Computed values

MACE-MPA-0 (machine-learned potential) gives MnFe4Pt2Ni3 (space group Pm) (+1% axial strain along [010] at fixed cross-section) an energy relative to the unstrained cell of 1.157 meV/atom and a uniaxial stress, positive in tension of 2.863 GPa. PBEsol predicts that TaMoN2 (space group P-3m1) has a density of states within about 0.2 eV of the Fermi level of 0.386 states/eV per atom. PBE gives GeSi5C6 (space group P3m1) (uniaxially strained by +1.5% along [11-20]) a hole mass (harmonic mean over directions) of 0.596 m_e. vdW-DF-cx gives BaPbSn2O6 (space group P4/mmm) (remark: doubtful) a hole mass (harmonic mean over directions) of 1.462 m_e. MACE-MPA-0 (machine-learned potential) gives Ba2CeSnO6 (space group P4/mmm) an elastic constant C44 of 54.24 GPa. PBEsol gives Mg3ZnSe4 (space group R-3m) (at 6 GPa) a volume of 18.4 Å³/atom. PET-OMAD-S (machine-learned potential) gives cubic K2TeCl6 (space group Fm-3m) a lowest optical phonon at the zone centre (negative if imaginary) of -44.01 cm⁻¹. PBE0@PBE gives cubic SrZrO3 (space group Pm-3m) a theoretical smallest direct gap of 6.249 eV. PBEsol gives VSi (space group Cmmm) (remark: doubtful: it includes the strain energy of another functional's geometry) a formation energy of -0.39 eV/atom. PET-OMat-S (machine-learned potential) predicts that SnSiO4 (space group Pmn2_1) ((001) plane strained biaxially by -0.5%) has a volume of 10.2 Å³/atom. PBEsol predicts that cubic Cs3AlF6 (space group Fm-3m) (uniaxially strained by +1% along [110]) has a theoretical smallest direct gap of 6.476 eV. MS2 gives Mn6GaSn (space group P-6m2) (spins alternating (0001) planes) (remark: doubtful: it includes the strain energy of another functional's geometry) an energy relative to the ferromagnetic start of -28.54 meV per Mn atom. MACE-MPA-0 (machine-learned potential) predicts that AuCd3 (space group Pm-3m) ((001) plane strained biaxially by -0.8%) has a volume of 20.3 Å³/atom. Experimentally, unstrained AuCd3 (P63cm) has a volume of 20.38 Å³/atom (diffraction). PBEsol predicts that Zr5Al2C3 (space group R-3m) has a density of 5.598 g/cm³, a mean distance to the nearest neighbour of 2.425 Å, a lattice constant a of 3.303 Å, a lattice constant c of 51.45 Å and a mean distance from the Zr site to its first shell of neighbours of 2.297 Å. PBEsol predicts that SiGe (space group Pmma) ((100) plane strained biaxially by -1.2%) has a theoretical band gap of 0.24 eV. When Si0.5Ge0.5 (alloy, amorphous) is measured, the optical gap is 1.43 eV (film, hydrogenated a-Si,Ge:H, about 50 at.% Ge, magnetron sputtered, Tauc plot). PBEsol gives Ta3NbO10 (space group Pm) (at 15 GPa) an electron effective mass of 0.52 m_e. PBEsol gives TaSiCSn (space group Cm) (at 0.5 GPa) a density of states within about 0.4 eV of the Fermi level of 0.360 states/eV per atom. PBEsol gives a freestanding sheet of Ge2SbAlS5 (strained -0.8% along both in-plane axes) a mean distance to the nearest neighbour of 2.566 Å, a height between the outermost atoms of 12.35 Å, a shortest distance from S to its first shell of neighbours of 2.365 Å and a longest distance from S to its first shell of neighbours of 2.847 Å. MACE-MPA-0 (machine-learned potential) predicts that SrCuOS (space group Cmcm) has a formation energy of -1.41 eV/atom. MACE-MPA-0 (machine-learned potential) predicts that MgZnAl4Te8 (space group F-43m) has a shear modulus (Hill average) of 17.36 GPa, a Young's modulus (Hill average) of 46.45 GPa, an elastic constant C11 of 59.26 GPa, an elastic constant C12 of 41.96 GPa, an elastic constant C44 of 27.60 GPa and a Poisson's ratio (Hill average) of 0.338. PBEsol predicts that NbMoO5 (space group Amm2) ((001) plane strained biaxially by -1.2%) has a density of states within about 0.2 eV of the Fermi level of 0.328 states/eV per atom and a mean in-plane stress, positive in tension of -4.618 GPa. PBE0@PBE gives LiBaGaF6 (space group P312) a theoretical smallest direct gap of 9.182 eV. r²SCAN predicts that L12 AuCu3 (space group Pm-3m) ((001) plane strained biaxially by -0.8%) (remark: doubtful) has a mean Fermi velocity of 8.747 10⁵ m/s. MACE-MPA-0 (machine-learned potential) gives Pt4Au3Ag2Sn3 (space group P-3m1) a lowest optical phonon at the zone centre (negative if imaginary) of 13.13 cm⁻¹.